DFT results

NiSe (space group No. 131) by DFT (PBEsol) (remark: doubtful: the average over energy may be far from the value at the Fermi level itself, and can even change the other way) -> mean density of states in a window of roughly ±0.2 eV centred on EF 0.545 states/eV per atom
BaSeS (space group No. 9) by MACE-MPA-0 (machine-learned potential) -> volume 32.7 Å3/atom
Mg2Zn3O5 (space group No. 160), biaxially strained by -2% in the (10-10) plane by MACE-MPA-0 (machine-learned potential) -> volume 12.1 Å3/atom
SiC (space group No. 194) by DFT (PBE) -> volume 8.5 Å3/atom [expt.: SiC (R3m): volume 10.36 Å³/atom (diffraction)]
SnSi2O6 (space group C222), +1% uniaxial strain along [010] by rigid-ion Morse (force field) -> E(ε) − E(0) 0.364 meV/atom, uniaxial stress (tension positive) 0.698 GPa
Sn2MgO3 (space group No. 35) by DFT (LDA) -> volume 16.5 Å3/atom
ZrTiSi2 (space group Pmc21) by DFT (PBE) -> heat of formation -0.82 eV atom⁻¹
Bi2Sb2Te3Se3, sheet, biaxially strained in plane by -1.6% by DFT (LDA) -> EA 4.76 eV